DFT results

## tetragonal iron silicide FeSi5 [I4/mcm]
HSE results
energy of formation: 0.32 eV/atom

## orthorhombic strontium oxide SrO2 [Pnma]
GGA-PBEsol results
volume: 17.1 Å³/atom
measured: SrO2 (I4/mmm): volume = 13.76 Å³/atom (diffraction)

## tetragonal lanthanum yttrium oxide La2YO2 [I4/mmm]
GGA-PBEsol results
energy of formation: -2.12 eV/atom

## rhombohedral Sb2S3 [R-3c]
GGA-PBEsol results
remark: doubtful: it relaxed to a cell whose proportions differ from the given one's by over 8%
hole mass (harmonic mean over directions): 0.240 m_e
median energy of the optical transitions: 2.716 eV

## orthorhombic tantalum molybdenum oxide Ta2MoO8 [Cmm2], applied [010]–[001] shear of +6.75%
SCAN results
remark: doubtful: the cells may differ in a second way, such as a distortion that only some of them made, so their differences needn't come from the stated change
hole mass (harmonic mean over directions): 2.199 m_e
energy relative to the unstrained cell: 8.751 meV/atom

## tetragonal iron cobalt silicide Fe3Co4Si [I41/amd]
GGA-PBEsol results
volume: 10.8 Å³/atom

## tetragonal titanium molybdenum silicide Ti2MoSi2 [P4/mbm], using the V2MoSi2 cell parameters
TPSS results
density of states within about 0.2 eV of the Fermi level: 0.434 states/eV per atom

## rhombohedral intermetallic Mn2Fe3Pt3 [R3m], under an applied pressure of 12 GPa
r²SCAN results
density of states within about 0.4 eV of the Fermi level: 0.580 states/eV per atom
largest spin moment on one atom: 3.651 μB

## Pu2Pt2Ga [P4/mbm]
GGA-PBEsol results
remark: not the ground state; without LO-TO splitting
top optical phonon: 152 cm-1

## hexagonal SnSSe [P63mc]
HSE06@PBE results
calculated smallest direct gap: 1.732 eV

## hexagonal barium palladium phosphide BaPdP [P63/mmc]
vdW-DF-cx results
energy of formation: -1.04 eV/atom

## tetragonal Ti3GeSi5 [I4mm]
SevenNet-l3i5 (machine-learned potential) results
remark: without LO-TO splitting
top optical phonon: 353 cm-1

## MnFeCo6 [Cmmm]
PET-OMat-S (machine-learned potential) results
remark: without LO-TO splitting
top optical phonon: 292 cm-1

## monoclinic Sr2CaB2Se6 [C2/m]
GGA-PBEsol results
volume: 25.3 Å³/atom

## Ta5MoCo4 [P4/mmm]
GGA-PBEsol results
density of states within about 0.2 eV of the Fermi level: 1.071 states/eV per atom

## SrRuCuZn [R3m]
PET-OMat-S (machine-learned potential) results
elastic constant C44: 12.13 GPa
Poisson's ratio (Hill average): 0.311

## In2S3 [R-3c], +1.5% uniaxial strain along [0001], other dimensions held
WC results
calculated band gap: 0.26 eV
measured: unstrained In2S3 (I41/amd): band gap = 2.1 eV

## orthorhombic tridymite (SiO2) [C2221], uniaxially strained by +2% along [100], zero transverse strain
HSEsol results
calculated band gap: 7.33 eV
measured: unstrained SiO2 (phase not stated): band gap = 9.0 eV (300 K)

## Cs4CdAs2 [R-3m]
GGA-PBEsol results
bulk modulus: 13 GPa

## tetragonal intermetallic VW7 [P4/mmm]
TPSS results
density of states within about 0.2 eV of the Fermi level: 0.383 states/eV per atom

## hexagonal Ni3In, under uniaxial strain of -2.4% in the [0001] direction
HSE results
calculated band gap: 0.00 eV
measured: unstrained Ni3In (P63/mmc): band gap = 0 eV (a metal, no gap)

## trigonal InGa3Sb2As2 [P3m1]
r²SCAN results
energy of formation: -0.25 eV/atom

## triclinic copper silver zinc bromide CuAgZnBr4 [P1], 67% unlike-species pairs, P1 ordering
DFT-LDA results
remark: doubtful: it includes the strain energy of another functional's geometry
energy relative to the P222 order: 10.73 meV/atom

## trigonal cesium scandium manganese iodide CsScMnI6 [P312]
GGA-PBEsol results
remark: doubtful
hole mass (harmonic mean over directions): 2.784 m_e

## monoclinic cesium calcium manganese telluride Cs2CaMn2Te4 [C2/m], +2.4% (010) biaxial strain, out-of-plane dimension fixed
r²SCAN results
remark: doubtful
hole mass (harmonic mean over directions): 0.634 m_e

## orthorhombic calcium gallium phosphide Ca5Ga2P4 [Cmce]
r²SCAN results
volume: 27.2 Å³/atom

## trigonal zirconium tin sulfide Zr2SnS6 [P-3m1], -3.6% (0001) biaxial strain, out-of-plane dimension fixed
rev-vdW-DF2 results
hole mass (harmonic mean over directions): 0.361 m_e
energy relative to the unstrained cell: 32.41 meV/atom
mean in-plane stress, positive in tension: -6.743 GPa

## Zn4SeSTe2 [Aem2]
r²SCAN results
volume: 24.6 Å³/atom

## monoclinic intermetallic Y3Hg4Al2 [C2/m]
r2SCAN+SOC results
remark: doubtful: it includes the strain energy of another functional's geometry
energy of formation: -0.62 eV/atom

## tetragonal intermetallic Cr2NiPt5 [I4/mmm]
r2SCAN+rVV10 results
net moment: 0.90 μB/atom

## tetragonal yttrium oxide YO2 [P42/mnm]
MACE-MPA-0 (machine-learned potential) results
energy of formation: -2.73 eV/atom

## tetragonal TlInAl2Po4 [P4/mcc]
HSE results
energy relative to the I422 order: -0.622 meV/atom